Simulation summary

TaRuCo (space group P63/mmc) by HSE (remark: without LO-TO splitting) => highest optical phonon frequency at Γ 285 1/cm
MnPd2PtO6 (space group Cmmm), under biaxial strain of +1.5% in the (001) plane by MACE-MPA-0 (machine-learned potential) => frequency of the lowest Γ-point optical mode (negative values denote imaginary frequencies) 111.6 1/cm
TiPtAu (space group I4mm) by RPA@r2SCAN (remark: doubtful: it includes the strain energy of another functional's geometry) => enthalpy of formation -0.7 eV per atom
Pd2AgAs (space group Fm-3m) by HSE => theoretical band-gap energy 0.0 eV
CsRb3Pb4I12 (space group Pm) by r²SCAN => CBM effective mass 0.54 m_e
Pb3GeSn2 (space group P3m1) by HSE => second-order elastic constant C33 67.08 GPa, second-order elastic constant C44 15.62 GPa, ν (Hill average) 0.288, longitudinal sound velocity vl (polycrystalline) 2.911 km s⁻¹, transverse sound velocity vt of the polycrystalline aggregate 1.588 km s⁻¹, θD^el 159.4 K
Ga5NAs4 (space group I-4m2) by PET-MAD-S 1.6 (machine-learned potential) => V/N 20 A^3/atom
SrIrCuZn (space group R3m) by PET-OMAD-S (machine-learned potential) => bulk modulus 69 GPa
AgAuIn2 (space group P-3m1) by vdW-DF-cx => enthalpy of formation -0.1 eV per atom
Cs2CoClF5 (space group I4mm) by HSE (remark: doubtful: the cell and its end members may not have kept one structure) => mixing energy relative to Cs2CoF6 and Cs2CoCl6 in the Fm-3m structure -32.23 meV per atom
NaSnP (space group R3m) by DFT-LDA => CBM effective mass 0.25 m_e
ZrTiCo2Cu2In2 (space group P-4m2), under biaxial strain of +1.6% in the (110) plane by r²SCAN (remark: without LO-TO splitting) => highest optical phonon frequency at Γ 243 1/cm
Hf3Ti2In (space group Cmmm) by DFT-LDA => V/N 19 A^3/atom
CsRbLa2O4 (space group P-6m2) by AM05 => V/N 20 A^3/atom
In2Ga2P3As (space group Fmm2) by HSE => theoretical band-gap energy 1.4 eV
scheelite-type calcium tungsten oxide by DD-r2SCANH => theoretical band-gap energy 6.7 eV
CaPb2WO6 (space group C2/m) by GGA-PBEsol => enthalpy of formation -2.0 eV per atom
KNaCdTe2 (space group I-4m2) by GW (G0W0 from r2SCAN) => theoretical minimum vertical band gap 2.138 eV
GePtO4 (space group I41md) by r2SCAN+rVV10 => V/N 10 A^3/atom
AgIn5S8 (space group P-42m) by r²SCAN => frequency of the lowest Γ-point optical mode (negative values denote imaginary frequencies) 38.84 1/cm, mean κ_lat (T = 300 K) 2.541 W/m-K, κL perpendicular to c at 300 K 3.222 W/m-K, c-axis lattice thermal conductivity at 300 K 1.180 W/m-K, κl,avg (300 K, no isotope scattering) 2.549 W/m-K [observed: AgIn5S8 (alloy, Fd-3m): thermal conductivity 2.6 W/(m K) (300 K, absolute steady-state method)]
HfZr4TaN6 (space group P3m1) by GGA-PBEsol => V/N 11 A^3/atom
Ca2O2Br2Cl (space group Cm) by r²SCAN (remark: doubtful: the cell and its end members may not have kept one structure) => mixing energy relative to Ca2O2Cl3 and Ca2O2Br3 in the C2/m structure -6.639 meV per atom
InAl2As3 (space group Pmn21) by GGA-PBEsol => enthalpy of formation -0.3 eV per atom
Na2CdI4 (space group I-42m) by PET-OMat-S (machine-learned potential) => Hill-averaged shear modulus GH 1.30 GPa, Young's modulus E in the Hill approximation 3.54 GPa, second-order elastic constant C11 5.64 GPa, second-order elastic constant C12 3.70 GPa, second-order elastic constant C13 3.93 GPa, second-order elastic constant C33 5.08 GPa